Simulation summary

Rb$_{2}$WI$_{6}$ (No. 225) | rev-vdW-DF2 | average DOS within approximately ±0.2 eV of the Fermi level: 1.038 states/eV per atom
CoGeO$_{3}$ (No. 15), spin-polarized, FM | r2SCAN meta-GGA | maximum spin magnetic moment on a single atom: 2.703 Bohr magnetons; vs observed: CoGeO3 (C2/c): ordered moment 2.86 μB (single crystal, for Co, 3 K, single-crystal neutron diffraction)
hcp Mg (No. 194), pressurized to 8 GPa | SCAN (remark: without LO-TO splitting) | highest Γ-point phonon frequency: 324 1/cm; vs observed: Mg (hcp, P63/mmc) at ambient pressure: highest zone-centre phonon 7.23 THz (290 K, Γ3+ mode, from force-constant fit to measured phonon data)
SnSi$_{4}$Ge$_{5}$ (No. 119) | PET-MAD-S 1.6 (machine-learned potential) (remark: without LO-TO splitting) | highest Γ-point phonon frequency: 399 1/cm
TiW$_{2}$NbSi$_{4}$ (No. 25), ε_[010] = +2%, uniaxial | r2SCAN meta-GGA | average DOS within approximately ±0.2 eV of the Fermi level: 0.428 states/eV per atom | strain energy per atom: 4.388 meV/atom | tension-positive uniaxial stress: 4.755 GPa
WS$_{2}$ (No. 194), ε_[1$\bar{1}$00] = +0.75%, uniaxial | PBE+D3(BJ) (remark: doubtful) | electron band mass: 0.52 m₀
Nb$_{3}$WIr$_{4}$Si$_{4}$ (No. 6) | MACE-MPA-0 (machine-learned potential) | ΔH$_{f}$: -0.75 eV per atom
PtRh$_{3}$CuAl$_{3}$ (No. 99) | PET-OMat-S (machine-learned potential) | ΔH$_{f}$: -0.85 eV per atom
Fe$_{3}$Co$_{2}$Mn (No. 65) | revPBE | average DOS within approximately ±0.2 eV of the Fermi level: 0.741 states/eV per atom | spin polarisation of the electronic states near the Fermi level: 29.53 % | maximum spin magnetic moment on a single atom: 2.656 Bohr magnetons
TiPdNi$_{2}$Si$_{4}$ (No. 6) | DFT (PBEsol) | average DOS within approximately ±0.2 eV of the Fermi level: 0.575 states/eV per atom
GaAlO$_{3}$ (No. 160) | DFT (PBEsol) (remark: doubtful) | average DOS within approximately ±0.2 eV of the Fermi level: 0.056 states/eV per atom
Li$_{2}$AsPS$_{6}$ (No. 8), +1% (100) biaxial strain | DFT (PBE) | strain energy per atom: 0.304 meV/atom | average in-plane normal stress (+ tensile, − compressive): 0.218 GPa
SiO$_{2}$ (No. 63) | DFT (PBEsol) | volume: 18.8 A^3/atom; vs observed: SiO2 (P3221): volume 12.55 Å³/atom (diffraction)
CO$_{2}$ (No. 154), pressurized to 9 GPa | DFT (PBEsol) | calculated E$_{gap}$: 6.21 eV
SnSe2, sheet, -1.2% biaxial strain in its plane | DFT (PBE) | electron affinity χ: 5.20 eV
WMoO$_{6}$ (No. 11), +1.5% (001) biaxial strain | rev-vdW-DF2 | longest O bond length in the first coordination shell: 2.099 angstrom | strain perpendicular to the (001) plane: -2.197 %
YVO$_{3}$ (No. 74) | DFT (PBE) | average DOS within approximately ±0.2 eV of the Fermi level: 0.532 states/eV per atom | spin polarisation of the electronic states near the Fermi level: 99.80 % | maximum spin magnetic moment on a single atom: 1.779 Bohr magnetons; vs observed: YVO3 (Pnma): ordered moment 1.72 μB (for V, at 10 K, by neutron diffraction, on a single crystal)
WO3 (Pm-3m), +0.8% biaxial strain in the (110) plane | GW (G0W0@PBE) | calculated min. direct gap: 2.255 eV; vs observed: unstrained WO3 (P21/c): smallest direct gap 3.5 eV (direct optical gap, photoelectrochemical)
Fe$_{2}$Pt$_{3}$Pd$_{3}$ (No. 99), -2.25% (001) biaxial strain | DFT (PBE) | average DOS within approximately ±0.2 eV of the Fermi level: 1.022 states/eV per atom | spin polarisation of the electronic states near the Fermi level: -40.48 % | maximum spin magnetic moment on a single atom: 3.264 Bohr magnetons | strain energy per atom: 11.89 meV/atom | average in-plane normal stress (+ tensile, − compressive): -5.989 GPa
Pd$_{2}$CoAl (No. 156), pressurized to 2.5 GPa | PET-OMat-S (machine-learned potential) | volume: 13.8 A^3/atom
C14 CaMg$_{2}$ | PBEsol+D3(BJ)+U | average DOS within approximately ±0.4 eV of the Fermi level: 0.678 states/eV per atom
In$_{3}$Ag$_{5}$ (No. 6) | SevenNet-0 (machine-learned potential) (remark: without LO-TO splitting) | highest Γ-point phonon frequency: 135 1/cm
NbTiCSi (P4/mmm), at 3 GPa | PET-MAD-S 1.6 (machine-learned potential) | volume: 13.4 A^3/atom
MgGaScO$_{4}$ (No. 74) | MACE-MPA-0+D3(BJ) (machine-learned potential) | bulk modulus B: 164 GPa
Ag (No. 225) | DFT (PBE) | ν$_{H}$: 0.363 | polycrystalline P-wave velocity: 3.576 km/s | aggregate shear-wave velocity V$_{S}$: 1.656 km/s | elastic Debye temperature θ$_{D}$: 212.6 K; vs observed: Poisson's ratio 0.37 (fcc), longitudinal speed of sound 3.7 km/s, transverse speed of sound 1590 m/s (from measured elastic properties), Debye temperature 225 K (bulk)
Ag$_{3}$Cu$_{3}$Sn$_{2}$ (No. 6) | DFT (PBE) | ΔH$_{f}$: 0.05 eV per atom
lautite (CuAsS), +0.75% (001) biaxial strain | vdW-DF-cx | average DOS within approximately ±0.4 eV of the Fermi level: 0.085 states/eV per atom
zinc-blende ZnS (F-43m), at 3 GPa | PBE0@PBE | calculated min. direct gap: 4.096 eV; vs observed: ZnS (β, F-43m) at ambient pressure: band gap 3.6 eV (0 K)
α-Ga$_{2}$O$_{3}$, -2% (0001) biaxial strain | HSE06@PBE | calculated E$_{gap}$: 4.71 eV; vs observed: unstrained Ga2O3 (α, corundum, R-3c): band gap 5.1 eV
LiInSeTe (No. 24), +1.5% (001) biaxial strain | DFT-LDA | electron band mass: 0.18 m₀
4H-SiC, +1.6% (11$\bar{2}$0) biaxial strain | DFT (PBEsol) | a-axis length: 3.117 angstrom | length of lattice vector c: 10.26 angstrom | ρ: 3.120 g/cm^3 | mean nearest-neighbor separation: 1.898 angstrom | d$_{min}$(Si–first shell): 1.897 angstrom | longest Si bond length in the first coordination shell: 1.924 angstrom; vs observed: unstrained SiC (4H, P63mc): a = 3.081, c = 10.085 Å, density 3.22 g/cm³ (298 K, from lattice parameters)
Cs$_{2}$TeSe$_{2}$ (No. 36), +1.6% [010] uniaxial strain, lateral dimensions fixed | DFT-LDA | direction-averaged hole mass m$_{h}$ (harmonic mean): 1.282 m₀